Calculated properties

Experimentally, NNb (Fm-3m) has a volume of 10.50 Å³/atom (diffraction).
Q: What does DFT-PBE give for δ-NNb?
A: The cell volume per atom is 10.8 Å^3/atom.

Q: What does PET-OMAD-S+D3(BJ) (machine-learned potential) give for Mg2N4SiSn (I-4) (+3% (001) biaxial strain, out-of-plane dimension fixed)?
A: The energy relative to the unstrained structure is 20.88 meV/atom and the mean in-plane stress (negative in compression) is 8.742 GPa.

Task: estimate the DFT-PBEsol result for NbO4V (Cmmm) (biaxially strained by +1% in the (001) plane).
Answer: cell volume per atom 10.9 Å^3/atom

Q: What does PBE+D3 give for AsGa (biaxially strained by +1% in the (110) plane)?
A: The wavenumber of the lowest-lying optical phonon at the Brillouin zone centre (negative if imaginary) is 252.1 cm^-1.

Q: What does DFT-PBE give for LaSi2Zn3 (P6/mmm)?
A: The density ρ is 5.861 g/cm^3, the mean nearest-neighbour (NN) spacing is 2.702 Å, the lattice parameter a is 5.626 Å, the lattice parameter c is 4.044 Å and the avg. NN distance at the Zn site (4 neighbors) is 2.593 Å.

Task: estimate the PET-OMat-S (machine-learned potential) result for W4Mo3 (Fmmm).
Answer: enthalpy of formation -0.01 eV atom⁻¹

Task: estimate the r2SCAN+D3(BJ) result for HfSnS2Se2 (P3m1) (-0.75% uniaxial strain along [11-20]) (remark: without LO-TO splitting).
Answer: highest phonon wavenumber at q = 0 (without LO–TO splitting) 334 cm^-1

As measured, unstrained AsGa2P (alloy, F-43m) has a band gap of 2.0 eV (300 K).
Task: estimate the DFT-PBEsol result for AsGa2P (Pmn21) (biaxially strained by +1% in the (001) plane).
Answer: theoretical energy band gap 0.96 eV

Task: estimate the DFT-r2SCAN result for C6Y (Pm-3m) (remark: doubtful).
Answer: cell volume per atom 9.6 Å^3/atom

Experiment gives unstrained AuV3 (A15, Pm-3n) a band gap of 0 eV (a metal, no gap).
Task: estimate the DFT (LDA) result for AuV3 (Pm-3n) (using the V3Co cell parameters).
Answer: theoretical energy band gap 0.00 eV

Task: estimate the DFT-PBEsol result for CNNbTi (R3m).
Answer: lattice parameter a 3.060 Å, lattice parameter c 15.11 Å, density ρ 6.781 g/cm^3 and mean nearest-neighbour (NN) spacing 2.146 Å

Q: What does PET-MAD-S 1.6 (machine-learned potential) give for HfZr2TiO8 (Pm) (-1.2% biaxial strain in the (001) plane)?
A: The energy relative to the unstrained structure is 2.594 meV/atom and the mean in-plane stress (negative in compression) is -3.070 GPa.

Measurements on Al0.5Ga1.5O3 (alloy, monoclinic beta, C2/m) find a band gap of 5.15 eV (film, XPS energy loss onset).
Task: estimate the optB86b-vdW result for AlGa3O6 (R3).
Answer: theoretical minimum direct band gap 3.217 eV

Q: What does DFT-PBEsol give for MgSb2Si (R3m)?
A: The cell volume per atom is 30.4 Å^3/atom.

Task: estimate the DFT-PBE result for N2NbRu (P4/mmm) (under an applied pressure of 6 GPa).
Answer: (V − V_0)/V_0 -1.865 %

Task: estimate the revPBE+D3(BJ) result for a nanosheet of Cl2Zn (biaxial strain ε_∥ = +2%).
Answer: energy relative to the unstrained structure 4.547 meV/atom and mean in-plane 2D stress (positive = tensile) 1.097 N/m

Task: estimate the DFT-HSE06 result for a nanosheet of ClINi (biaxial strain ε_∥ = +2.4%) (remark: doubtful).
Answer: net magnetization 0.67 μB per atom

Task: estimate the vdW-DF-cx result for wurtzite ZnSe (P63mc) (+2% biaxial strain in the (0001) plane).
Answer: wavenumber of the lowest-lying optical phonon at the Brillouin zone centre (negative if imaginary) 61.42 cm^-1

Task: estimate the PBE+D3(BJ) result for ReS2Te2W (P-6m2).
Answer: cell volume per atom 20.8 Å^3/atom

Task: estimate the DFT-PBEsol result for Ca4As2S (P3m1).
Answer: theoretical energy band gap 0.00 eV

Task: estimate the MACE-MPA-0 (machine-learned potential) result for W2GeSi3 (Amm2) (-0.75% biaxial strain in the (001) plane).
Answer: cell volume per atom 13.8 Å^3/atom

Task: estimate the AM05 result for GeSc2Se2Te2 (P1) (remark: doubtful: it includes the strain energy of another functional's geometry).
Answer: energy relative to the Imm2 ordering 29.11 meV/atom

Task: estimate the MACE-MPA-0 (machine-learned potential) result for GeIn2O7Sn (Cm).
Answer: bulk modulus B 98 GPa

Q: What does PW91 give for Li16N8OSb2 (R-3)?
A: The theoretical minimum direct band gap is 2.405 eV.

Q: What does MS2 give for CeMg (Pm-3m) (remark: without LO-TO splitting)?
A: The highest phonon wavenumber at q = 0 (without LO–TO splitting) is 229 cm^-1.

Task: estimate the PET-OMat-S (machine-learned potential) result for N2TaV (P-6).
Answer: enthalpy of formation -1.07 eV atom⁻¹

Q: What does PET-OMat-S (machine-learned potential) give for Hf2Zr2NbN5 (R-3m)?
A: The wavenumber of the lowest-lying optical phonon at the Brillouin zone centre (negative if imaginary) is 80.02 cm^-1.

Q: What does DFT (LDA) give for SSb (P63/mmc)?
A: The cell volume per atom is 21.2 Å^3/atom.

Q: What does MACE-MPA-0 (machine-learned potential) give for HfRuTiN3 (P3m1)?
A: The wavenumber of the lowest-lying optical phonon at the Brillouin zone centre (negative if imaginary) is 74.37 cm^-1.

Experimentally, Rh2Y (Fd-3m) has a volume of 17.49 Å³/atom (diffraction).
Task: estimate the DFT-PBEsol result for C15 Rh2Y.
Answer: cell volume per atom 17.2 Å^3/atom

Q: What does MACE-MPA-0 (machine-learned potential) give for AsGa4PSb2 (Pm)?
A: The bulk modulus B is 56 GPa.

Q: What does DFT-PBEsol give for Hg3MgO4 (Amm2)?
A: The cell volume per atom is 16.6 Å^3/atom.